When ZrC (Fm-3m) is measured, the volume is 12.98 Å³/atom (298 K, diffraction).
Q: What does DFT (PBE) give for rock-salt zirconium(IV) carbide (Fm-3m, cubic)?
A: The mean atomic volume is 13.1 Å³ per atom.

Experimentally, unstrained InP (F-43m) has a volume of 25.27 Å³/atom (diffraction).
Task: estimate the DFT (PBEsol) result for zinc-blende InP (F-43m) (-1.5% biaxial strain in the (001) plane).
Answer: mean atomic volume 25.1 Å³ per atom

Q: What does DFT (r2SCAN) give for TaCuNiAl (P4mm, tetragonal)?
A: The mean atomic volume is 13.3 Å³ per atom.

Q: What does PET-MAD-S 1.6 (machine-learned potential) give for KNa2Sb (Fm-3m, cubic) (P = 3 GPa)?
A: The mean atomic volume is 25.4 Å³ per atom.

Q: What does PET-OMAD-S (machine-learned potential) give for Ti4CN3 (Pm-3m, cubic)?
A: The mean atomic volume is 9.4 Å³ per atom.

When unstrained ZrN (Fm-3m) is measured, the volume is 11.99 Å³/atom (diffraction).
Q: What does DFT (PBEsol) give for rock-salt zirconium(III) nitride (Fm-3m, cubic) ([110] axis strained uniaxially by +1%)?
A: The mean atomic volume is 11.8 Å³ per atom.

Task: estimate the PBEsol+D3(BJ) result for InAlSi (F-43m).
Answer: mean atomic volume 20.7 Å³ per atom

Task: estimate the PET-OMAD-S (machine-learned potential) result for AlB2-type niobium diboride (P = 6 GPa).
Answer: mean atomic volume 8.9 Å³ per atom

Q: What does PBE+D3(BJ) give for InBNSb (R3m)?
A: The mean atomic volume is 17.3 Å³ per atom.

In the lab, unstrained BeSO4 (I-4) shows a volume of 11.59 Å³/atom (diffraction).
Q: What does DFT (PBEsol) give for α-anhydrous beryllium sulfate (biaxial ε_∥ = +2.4%, (001) plane)?
A: The mean atomic volume is 12.3 Å³ per atom.

Experiment gives unstrained BAs (F-43m) a volume of 13.63 Å³/atom (diffraction).
Task: estimate the DFT (PBEsol) result for cubic boron monoarsenide (F-43m, cubic) (biaxial ε_∥ = +2%, (001) plane).
Answer: mean atomic volume 14.1 Å³ per atom

Task: estimate the PET-OMat-S (machine-learned potential) result for SnSiO4 (I-4, tetragonal) ([001] axis strained uniaxially by -3.6%).
Answer: mean atomic volume 18.3 Å³ per atom

In the lab, unstrained Li3Sb (Fm-3m) shows a volume of 17.75 Å³/atom (diffraction).
Q: What does PET-OMat-S+D3(BJ) (machine-learned potential) give for cubic trilithium antimonide ([110] axis strained uniaxially by +1.6%)?
A: The mean atomic volume is 16.2 Å³ per atom.

Q: What does revPBE give for AlB2N3 (I-4m2, tetragonal) (biaxial ε_∥ = -0.8%, (001) plane)?
A: The mean atomic volume is 7.4 Å³ per atom.

Task: estimate the PET-MAD-S 1.6 (machine-learned potential) result for AlIn3 (I4/mmm, tetragonal) (remark: doubtful: it relaxed to a cell whose proportions differ from the given one's by over 8%).
Answer: mean atomic volume 23.5 Å³ per atom

Task: estimate the DFT (PBEsol) result for half-Heusler VCoSn.
Answer: mean atomic volume 15.7 Å³ per atom

Q: What does SCAN give for LiGa3 (Pm-3m, cubic)?
A: The mean atomic volume is 15.9 Å³ per atom.

Task: estimate the DFT (PBEsol) result for ZrTi2B6 (R-3m, rhombohedral).
Answer: mean atomic volume 9.0 Å³ per atom

Task: estimate the DFT (PBEsol) result for Ta3AlC (Pm-3m, cubic).
Answer: mean atomic volume 15.4 Å³ per atom

Task: estimate the PET-MAD-S 1.6 (machine-learned potential) result for KNaF2 (P4/mmm, tetragonal).
Answer: mean atomic volume 16.2 Å³ per atom

Experiment gives Zr2Ag (I4/mmm) a volume of 21.08 Å³/atom (diffraction).
Q: What does PET-OMat-S (machine-learned potential) give for Zr2Ag (I4/mmm, tetragonal)?
A: The mean atomic volume is 21.5 Å³ per atom.

When RbLaS2 (R-3m) is measured, the volume is 30.54 Å³/atom (293 K, diffraction).
Task: estimate the PET-OMAD-S (machine-learned potential) result for RbLaS2 (R-3m).
Answer: mean atomic volume 29.7 Å³ per atom

Experiment gives BaS (Fm-3m) a volume of 32.58 Å³/atom (diffraction).
Q: What does PET-OMat-S+D3(BJ) (machine-learned potential) give for rock-salt barium monosulfide?
A: The mean atomic volume is 32.6 Å³ per atom.

Task: estimate the Stillinger-Weber (force field) result for CdZnSe2 (P-4m2).
Answer: mean atomic volume 25.1 Å³ per atom